Computed values

| formula | symmetry | system | theory | result | experimental value |
|---|---|---|---|---|---|
| ScCoO3 | R-3c | - | PBEsol | volume 9.2 Å³ per atom | - |
| wurtzite ZnTe | - | - | PBE | calculated band gap 1.15 eV | ZnTe (P63mc): band gap = 2.3 eV (nanostructure, micro-photoluminescence of single nanowires at room temperature) |
| InGaO3 | Cm | biaxially strained by +3% in the (100) plane | MACE-MPA-0 (machine-learned potential) | volume 12.7 Å³ per atom | unstrained InGaO3 (P63/mmc): volume = 11.42 Å³/atom (diffraction) |
| Zr3Cu4Ge2 | P-62m | - | PW91 | calculated band gap 0.00 eV | - |
| cubic double perovskite Sr2ZnMoO6 | - | (110) in-plane biaxial strain of -3%, no out-of-plane cell relaxation | PET-MAD-S 1.6 (machine-learned potential) | energy relative to the unstrained cell 25.78 meV/atom; mean in-plane stress, positive in tension -11.97 GPa | - |
| delta-WN | P-6m2 | -0.75% biaxial strain in the (0001) plane | AM05 | calculated band gap 0.00 eV | - |
| InAlNSb | R3m | -2.25% [1-100] uniaxial strain, lateral dimensions fixed | PBE | calculated band gap 0.00 eV | - |
| layered perovskite RbLaTa2O7 | - | biaxially strained by +1% in the (110) plane | r²SCAN | lattice constant a 3.889 Å; lattice constant c 11.36 Å; density 6.752 g/cm³; mean distance to the nearest neighbour 2.116 Å; shortest distance from Ta to its first shell of neighbours 1.791 Å; longest distance from Ta to its first shell of neighbours 1.992 Å | unstrained RbLaTa2O7 (P4/mmm): a = 3.881, c = 11.121 Å (powder X-ray diffraction) |
| SnPbZrNbO6 | Imm2 | uniaxially strained by +1.5% along [100] | optB88-vdW | density of states within about 0.2 eV of the Fermi level 0.258 states/eV per atom | - |
| WHf2SiO8 | P3m1 | at 4 GPa | PBEsol | volume 24.5 Å³ per atom | - |
| Sc2Ge2Te5 | P-3m1 | biaxially strained by -1.2% in the (0001) plane | rev-vdW-DF2 | lattice constant a 4.119 Å; lattice constant c 17.21 Å; density 5.735 g/cm³; mean distance to the nearest neighbour 2.905 Å; shortest distance from Sc to its first shell of neighbours 2.834 Å; longest distance from Sc to its first shell of neighbours 3.052 Å | - |
| TiVCN | R3m | lattice parameters set to TiNbCN values | PBEsol | density of states within about 0.2 eV of the Fermi level 0.492 states/eV per atom; mean Fermi velocity 3.748 10⁵ m/s; Drude plasma energy (mean over directions) 4.521 eV; Drude plasma energy (in the basal plane) 4.923 eV; Drude plasma energy (along c) 3.583 eV; resistivity times mean free path, ρλ (mean over directions) 10.22 10⁻¹⁶ Ω m² | - |